Q: What does PBEsol give for InKF3 (space group R3)?
A: The incompressibility is 28 GPa.

Q: What does SevenNet-l3i5 (machine-learned potential) give for ZnFe2O4 (space group Imma)?
A: The incompressibility is 138 GPa.
In the lab, ZnFe2O4 (Fd-3m) shows a bulk modulus of 174 GPa (powder, synchrotron X-ray diffraction in He or Ne).

Task: estimate the GAM result for AlCd2CuTe4 (space group I-42m).
Answer: incompressibility 33 GPa

Task: estimate the PET-OMat-S (machine-learned potential) result for PtNi7 (space group P-6m2).
Answer: incompressibility 204 GPa

Task: estimate the PBEsol result for PbCaTeO6 (space group P312).
Answer: incompressibility 93 GPa

Task: estimate the MACE-MPA-0 (machine-learned potential) result for AlCo2Ta2As (space group Ama2).
Answer: incompressibility 196 GPa

Q: What does PET-MAD-S 1.6 (machine-learned potential) give for PbRaLi2Se4 (space group I-42m)?
A: The incompressibility is 28 GPa.

Q: What does vdW-DF give for chromium dinitride (space group P-6m2)?
A: The incompressibility is 303 GPa.
Experiment gives CrN2 (P63/mmc) a bulk modulus of 286 GPa (in situ high-pressure X-ray diffraction).